DFT results

Within HISS, AgAuCl6 (space group R-3, no. 148) is found to have a calculated band gap of 2.22 eV. WNb3Ta2 (space group Cmmm, no. 65) was studied in HSE06, where its calculated band gap equals 0.00 eV. Sb3AsN4O4 (space group P1) was studied in GGA-PBEsol, where its mean electron mass equals 0.49 electron masses. InZnScLu (space group I4/mmm, no. 139) (-1.5% biaxial strain in the (110) plane) was studied in SG4, where its volume equals 20.8 Å³ per atom. Within GGA-PBEsol, ZnMg2SSeTe (space group C2, no. 5) is found to have a mean electron mass of 0.18 electron masses. NaGaSi (space group P63/mmc) was studied in LDA (remark: doubtful: it includes the strain energy of another functional's geometry), where its energy of formation equals -0.06 eV per atom. AlPGeS (space group P3m1, no. 156) was studied in r2SCAN+D3(BJ), where its lattice constant a equals 3.605 Å, its lattice constant c equals 7.774 Å, its density equals 3.087 g/cm³, its mean distance to the nearest neighbour equals 2.321 Å and its mean distance from Al to its 4 nearest neighbours equals 2.341 Å. HgCd5S5Se (space group P3m1, no. 156) was studied in r²SCAN, where its hole mass (harmonic mean over directions) equals 0.303 m_e. copper aluminum diselenide (space group P42/m, no. 84) (+2.25% biaxial strain in the (001) plane) was studied in r2SCAN+rVV10, where its energy relative to the unstrained cell equals 2.778 meV/atom and its mean in-plane stress, positive in tension equals 0.726 GPa. InPd5 (space group P4/mmm, no. 123) (on the lattice of Au5In) was studied in HSE06, where its calculated band gap equals 0.00 eV. V2NbSi (space group Ama2, no. 40) was studied in HISS, where its density of states within about 0.2 eV of the Fermi level equals 0.782 states/eV per atom. AlBa3O (space group Pm-3m, no. 221) was studied in GGA-PBEsol, where its energy of formation equals -1.11 eV per atom. ordered Hf1.5Zr0.5CS (space group P3m1, no. 156) was studied in MACE-MPA-0 (machine-learned potential), where its volume equals 15.1 Å³ per atom. In experiments on GaP (F-43m), the band gap is 2.24 eV (sphalerite, 298 K). Within PBEsol+D3, zinc-blende GaP (space group F-43m) is found to have a calculated band gap of 1.50 eV. Within HISS, La5Te (space group P4/mmm, no. 123) is found to have a calculated band gap of 0.00 eV. Within GGA-PBEsol, SrLaAgSe3 (space group C2/m) is found to have a volume of 26.9 Å³ per atom. Within rSCAN, NaBrF2 (space group P63/mmc, no. 194) is found to have a calculated smallest direct gap of 1.834 eV. AgLaOSe (space group P4/nmm, no. 129) (+1% uniaxial strain along [001]) was studied in vdW-DF2, where its energy relative to the unstrained cell equals 0.354 meV/atom and its uniaxial stress, positive in tension equals 0.540 GPa. Within optPBE-vdW, ordered Ta0.5Nb0.5Rh2Al3 (space group I4/mmm, no. 139) is found to have a density of states within about 0.4 eV of the Fermi level of 0.386 states/eV per atom. CuIrSr2 (space group R3m, no. 160) was studied in SCAN+rVV10, where its density of states within about 0.2 eV of the Fermi level equals 0.552 states/eV per atom and its mean Fermi velocity equals 2.553 10⁵ m/s. NiTa (space group Cmcm, no. 63) was studied in HSE06, where its volume equals 14.2 Å³ per atom. PtTa (space group P4/mmm, no. 123) was studied in MACE-MPA-0 (machine-learned potential), where its volume equals 16.4 Å³ per atom. Within PET-OMat-S (machine-learned potential), ilmenite-type magnesium metagermanate (+1% uniaxial strain along [0001]) is found to have a mean lattice thermal conductivity at 300 K of 11.16 W/(m K), a lattice thermal conductivity across the c axis at 300 K of 12.06 W/(m K), a lattice thermal conductivity along the c axis at 300 K of 9.353 W/(m K) and a mean lattice thermal conductivity at 300 K with a single isotope of each element of 11.40 W/(m K). In the lab, SiO2 (P3221) shows a volume of 12.56 Å³/atom (diffraction). Within GGA-PBEsol, beta-cristobalite silica (space group I-42d, no. 122) is found to have a volume of 15.3 Å³ per atom. Experimentally, unstrained AlAs (F-43m) has a volume of 22.67 Å³/atom (diffraction). Within r²SCAN, aluminum arsenide (space group P42/mnm, no. 136) (-3.6% uniaxial strain along [110]) is found to have a volume of 23.6 Å³ per atom. InZr3 (space group Pm-3n, no. 223) was studied in GGA-PBEsol, where its bulk modulus equals 106 GPa. InRhTiMg (space group F-43m, no. 216) was studied in GGA-PBEsol (remark: doubtful), where its static permittivity equals 42.6. ordered Mg0.5Zn0.5O (space group R-3m, no. 166) was studied in MACE-MPA-0 (machine-learned potential), where its volume equals 9.9 Å³ per atom. Experimentally, Ta2C (P-3m1) has a resistivity of 49 μΩ cm (293 K). alpha-tantalum hemicarbide was studied in r²SCAN, where its resistivity from phonons at 300 K (in the basal plane) equals 15.12 μΩ cm, its resistivity from phonons at 300 K (along c) equals 12.00 μΩ cm, its electron-phonon coupling constant λ equals 0.194 and its electrons' mean free path at 300 K equals 17.56 nm. sodium cadmium phosphate (space group I-4, no. 82) was studied in DSH, where its calculated smallest direct gap equals 8.185 eV. Within GGA-PBEsol, tantalum arsenide (space group I41md, no. 109) (+4.5% shear strain between [001] and [110]) is found to have an energy relative to the unstrained cell of 9.552 meV/atom and a shear stress of 4.186 GPa. Bi3SbS4Br4 (space group P1) (+2.4% biaxial strain in the (100) plane, other dimensions held) was studied in r2SCAN+D3(BJ), where its lowest optical phonon at the zone centre (negative if imaginary) equals 36.31 cm⁻¹.